DFT results

| Compound | Symmetry | Functional | Remark | Result | lab value |
|---|---|---|---|---|---|
| Ni$_{2}$ZrGe | P6$_{3}$/mmc, #194 | r2SCAN meta-GGA | the magnetic order is undecided | maximum local magnetic moment 0.12 μB; magnetization 0.05 T; absolute value of the spin polarization at E$_{F}$ 34 %; E(lowest non-FM order) − E(FM) 1.3 meV per magnetic atom | - |
| Cr$_{3}$SbSe$_{6}$ | R-3, #148 | r2SCAN+rVV10 | the magnetic order is undecided | maximum local magnetic moment 2.93 μB; magnetization 0.00 T; E(lowest non-FM order) − E(FM) -0.5 meV per magnetic atom | - |
| HgOs$_{3}$O$_{9}$ | P-3m1, #164 | r2SCAN meta-GGA | - | maximum local magnetic moment 0.43 μB; magnetization 0.00 T; absolute value of the spin polarization at E$_{F}$ 0.0 % | - |
| copper(II) fluoride (CuF$_{2}$) | P2$_{1}$/c, #14 | r2SCAN meta-GGA | - | maximum local magnetic moment 0.74 μB; magnetization 0.00 T; E(lowest non-FM order) − E(FM) -34 meV per magnetic atom | CuF2 (monoclinic distorted rutile, P21/c): ordered moment 0.75 μB (for Cu, neutron powder diffraction) |
| KMn$_{2}$AuP$_{2}$ | I4mm, #107 | r2SCAN+rVV10 | - | maximum local magnetic moment 3.80 μB; magnetization 0.00 T; E(lowest non-FM order) − E(FM) -517 meV per magnetic atom | - |
| A15 Zr$_{3}$Sn | Pm-3n, #223 | r2SCAN meta-GGA | - | maximum local magnetic moment 0.17 μB; magnetization 0.13 T; absolute value of the spin polarization at E$_{F}$ 17 %; E(lowest non-FM order) − E(FM) 7 meV per magnetic atom | - |
| ScWO$_{4}$ | Cmmm, #65 | r2SCAN+U | - | maximum local magnetic moment 0.45 μB; magnetization 0.00 T; E(lowest non-FM order) − E(FM) -2 meV per magnetic atom | - |
| Ni3UO6 | R3 | r2SCAN+U | - | maximum local magnetic moment 1.69 μB; magnetization 0.21 T; E(lowest non-FM order) − E(FM) -9 meV per magnetic atom | - |